B3PAs2 in Imm2, S substituting for As, 1 in 10 by GFN1-xTB (tight binding) => computed maximum gap around the Fermi energy 1.656 eV, computed energy gap between occupied and unoccupied states 0.000 eV
clinopyroxene magnesium metagermanate(001) surface in #15, film 5.1 angstroms in thickness by PBEsol => E_vac − E_CBM 3.82 eV
InAlSb2 in R3m, (11-20) surface, 9.1 Å film by LDA => computed band gap 0.88 eV
tetragonal CoCu2 in #139 by PBE => net spin moment 0.55 Bohr magnetons per atom
rhombohedral Pt2STe in #160, 2D sheet, 1 monolayer by PBE+D3(BJ) => cleavage energy 0.98 J m⁻²
Tl2O (dithallium oxide), neutral vacant O site (VO) in a sheet, simulation box of 36 atoms by HSE06 => E_vac − E_CBM 3.66 eV
WMoSe4 in Pmma by r2SCAN+D3(BJ) => average volume per atom 20.5 Å³ per atom
akimotoite (MgSiO3) in R-3 by PBEsol => average volume per atom 8.8 Å³ per atom [experiment: volume = 8.75 Å³/atom (diffraction)]
A15 Nb3Os in Pm-3n, neutral Nb vacancy, 32-atom cell, Nb-rich by PBE => formation enthalpy 3.47 eV
monoclinic GeBiSbTe4 in #6, 2D sheet, 2 layers thick by rev-vdW-DF2 => computed band gap 0.00 eV [experiment: bulk GeBiSbTe4 (trigonal, R-3m): band gap = 0.2 eV]
rhombohedral CdSnPBi(11-20) surface in #160, film 6.7 angstroms in thickness by PBE => average nearest-neighbor distance 2.628 Å, extent of the slab's atomic coordinates along the surface normal 5.178 Å, minimum distance between any two atoms 2.454 Å
ZrSi2-type hafnium digermanide by PBEsol => average volume per atom 17.5 Å³ per atom [experiment: volume = 18.03 Å³/atom (diffraction)]
CaH2 in Fm-3m, (110) surface, 11.4 Å film by LDA => computed band gap 0.38 eV
pyrite-type nickel diarsenide by PBEsol => Poisson's ratio (Hill) 0.291, speed of sound (longitudinal, polycrystalline) 5.454 km/s, v_t (polycrystal) 2.963 km/s, Θ_D (elastic) 394.8 K
rhombohedral CaSnF6 in #148, Sn-site Ga (GaSn), substituted fraction x = 1/4 by revPBE => total magnetization of the cell 1 Bohr magnetons, largest local magnetic moment (spin contribution) 0.159 Bohr magnetons
monoclinic CuAlI4 in #12, 2D sheet, 1 monolayer by PBE => ionization potential (IP) 4.23 eV